| formula | space group | system | method | result | measured |
|---|---|---|---|---|---|
| As$_4$Ga$_5$Sb | Cm | - | PET-OMat-S (machine-learned potential) | bulk modulus K 55 GPa | - |
| AlBiO$_3$ | R3c | 5 GPa | PBEsol | lattice parameter along the a axis 5.316 angstrom; lattice parameter c 13.05 angstrom; theoretical density 8.856 g/cm3; mean nearest-neighbour distance 1.967 angstrom; mean Al-site bond distance (CN = 6) 1.902 angstrom | AlBiO3 (R3c) at ambient pressure: a = 5.375, c = 13.391 Å (powder); AlBiO3 (perovskite, R3c) at ambient pressure: density = 8.201 g/cm³ (from unit-cell volume) |
| CGe$_3$Si$_3$ | Cm | uniaxially strained by +2% along [001], zero transverse strain | PBEsol | electronic density of states near the Fermi level (within about 0.4 eV) 0.082 states/eV per atom | - |
| S$_3$Se$_5$Sn$_2$W$_2$ | Pm | - | optB88-vdW | electronic density of states near the Fermi level (within about 0.4 eV) 0.387 states/eV per atom | - |